When Ta2O5 [#55] is calculated with DFT (PBEsol), the volume per atom is 17.4 A^3/atom. Experiment gives Ta2O5 (Pmmm) a volume of 12.73 Å³/atom (diffraction).
We ran PBE+U on Co6YLiO8 [#146] and found that its volume per atom is 11.1 A^3/atom.
We ran PET-OMat-S (machine-learned potential) on PtCo3Fe2 [#65] (-1% (001) biaxial strain) and found that its volume per atom is 12.2 A^3/atom.
We ran SevenNet-0 (machine-learned potential) on OsNbLi2O6 [#146] (-1.6% (0001) biaxial strain) and found that its volume per atom is 10.5 A^3/atom.
When AlBiSb2Te6 [#160] (+0.8% (0001) biaxial strain) is calculated with optB88-vdW, the volume per atom is 33.5 A^3/atom.
We ran DFT (PBEsol) on Tl2SbBi [#123] (-2% uniaxial strain parallel to [001]) and found that its volume per atom is 28.8 A^3/atom.
When NbBiBa2O6 [#123] is calculated with DFT (PBE), the volume per atom is 16.2 A^3/atom.
When HgCdSe2 [#115] (-1% (001) biaxial strain) is calculated with SevenNet-l3i5+D3(BJ) (machine-learned potential), the volume per atom is 29.1 A^3/atom.
When ZrGeTe [#129] (+1.2% uniaxial strain parallel to [001]) is calculated with DFT-LDA, the volume per atom is 20.7 A^3/atom. Experimentally, unstrained ZrGeTe (P4/nmm) has a volume of 21.42 Å³/atom (diffraction).
When VLi2NaF6 [#14] is calculated with PBE+U, the volume per atom is 11.7 A^3/atom.
We ran DFT (PBE) on AlGaSc2O6 [#8] and found that its volume per atom is 11.4 A^3/atom.
When ZnHgTe2 [#115] is calculated with DFT (PBE), the volume per atom is 33.1 A^3/atom.
When Sn2Cu3Ni3 [#160] (under 20 GPa pressure) is calculated with DFT (PBEsol), the volume per atom is 11.9 A^3/atom.
We ran SevenNet-0 (machine-learned potential) on VCuRbN2 [#115] and found that its volume per atom is 16.2 A^3/atom.
When GaIn7P6As2 [#6] is calculated with DFT-LDA, the volume per atom is 24.6 A^3/atom.
We ran MACE-MPA-0 (machine-learned potential) on Sn2CGe [#160] (-1% uniaxial strain parallel to [1-100]) and found that its volume per atom is 22.2 A^3/atom.